DFT results

optB86b-vdW gives triclinic C16H22Br6F2N2Sn [P-1, No. 2] a calculated VBM–CBM gap of 1.8 eV. Experiment gives C16H22Br6F2N2Sn (P-1) an optical gap of 2.58 eV.
vdW-DF-cx gives AuSnSb [F-43m] (remark: doubtful) a DOS near E_F (about ±0.2 eV) of 0.323 states/eV per atom.
LAK predicts that rhombohedral Ti3Ag3Ir2 [R-3m, No. 166] has a DOS near E_F (about ±0.2 eV) of 0.848 states/eV per atom.
r²SCAN predicts that hexagonal PdS [P6_3/mmc, No. 194] has a DOS near E_F (about ±0.2 eV) of 0.496 states/eV per atom.
GGA-PBEsol gives beta-USi2 [P6/mmm] (+1% biaxial strain in the (10-10) plane) a net spin moment of 0.5 Bohr magnetons per atom.
HSE06+D3(BJ) gives rhombohedral HfZr2S3Se3 [R3, No. 146] a calculated smallest direct gap of 2.089 eV.
GGA-PBEsol predicts that BaCuAg2In [I4mm] (-3% uniaxial strain along [001]) has a calculated VBM–CBM gap of 0.0 eV.
GGA-PBEsol predicts that monoclinic Rb2TeBr2Cl2I2 [C2/m, No. 12] (-4.5% [010] uniaxial strain) (remark: doubtful) has a m_e* of 0.40 m_e.
EAM (force field) gives tetragonal TaTi5Fe4Cu2 [I4/mmm, No. 139] a bulk modulus of 139 GPa.
r²SCAN gives tetragonal CsNaLiNiO2 [I-4m2, No. 119] (remark: without LO-TO splitting) a highest Γ-point phonon frequency of 620 1/cm.
rev-vdW-DF2 gives TaPbC2 [P3m1] an E_form of 0.9 eV per atom.
N12 gives orthorhombic ordered ZrTe0.5Se0.5 [Amm2, No. 38] a DOS near E_F (about ±0.4 eV) of 0.449 states/eV per atom.
HSE gives tetragonal GdLa2O4Cl [P4/mmm, No. 123] a calculated VBM–CBM gap of 3.6 eV.
SCAN gives orthorhombic perovskite YScO3 a median ħω of optical transitions of 8.855 eV.
HSE06+BSE predicts that trigonal In2TiF6 [P-3m1, No. 164] (+1.6% [1-100] uniaxial strain) has an E_b^exc of the direct-exciton ground state of 1.027 eV, an excitation energy of the lowest-lying bright excitonic state of 3.024 eV and a refractive index n at 589 nm with electron-hole interaction of 2.159.
mTASK gives trigonal ZrMo2Se8 [P-3m1, No. 164] a m_e* of 0.64 m_e.